Simulation summary

At the r2SCAN+rVV10 level, Ge5Se4S [Pnma] shows a density of 5.10 g/cm³, an energy above competing phases of 29 meV/atom and a cohesive energy of 3.64 eV/atom.
According to r²SCAN, In2GeS5 [C2/m] has a net magnetic moment of 0.0 μB per atom.
According to r²SCAN, BeCoS2 [R3m] has a shear modulus of 47 GPa and a Young's modulus of 119 GPa.
According to r2SCAN+U, tetragonal Fe2KOF5 [P4/mmm, #123] has a largest atomic moment of 3.91 μB, a magnetisation of 0.00 T and a lead of parallel spins over the best other order of -210 meV per magnetic atom.
At the r2SCAN+rVV10 level, monoclinic NbTaGe2As6 [P2/m, #10] shows a net magnetic moment of 0.0 μB per atom.
According to r2SCAN+U+rVV10, monoclinic Cr5LiSi8O24 [C2, #5] has a formation energy of -2.8 eV per atom.
At the r²SCAN level, monoclinic MoCa3O5 [P21/c, #14] shows a density of 4.23 g/cm³, an energy above competing phases of 90 meV/atom and a cohesive energy of 5.71 eV/atom.
According to r²SCAN, tetragonal Co2BaO3 [I41/amd, #141] has a largest atomic moment of 0.91 μB, a magnetisation of 0.00 T and a lead of parallel spins over the best other order of -35 meV per magnetic atom.
At the HSE level, Zn2SiO4 [Fd-3m] shows a volume of 10 Å³ per atom. Experimentally, Zn2SiO4 (R-3) has a volume of 12.42 Å³/atom (diffraction).
At the HSE06 fit to orders, Monte Carlo level, tetragonal RuCoBaO5 [P42/mmc, #131] (transition: Néel) shows a Néel temperature by the fit to orders in HSE06 of 185 K.
At the r²SCAN level, a (118)-oriented surface of tetragonal Mn2MgSr2As2O2 [I4/mmm, #139] (remark: perhaps lowered by a distortion) shows a surface energy of 1.2 J/m².
At the r2SCAN+rVV10 level, a (13-41)-oriented surface of rhombohedral S [R-3, #148] shows a surface energy of 0.2 J/m².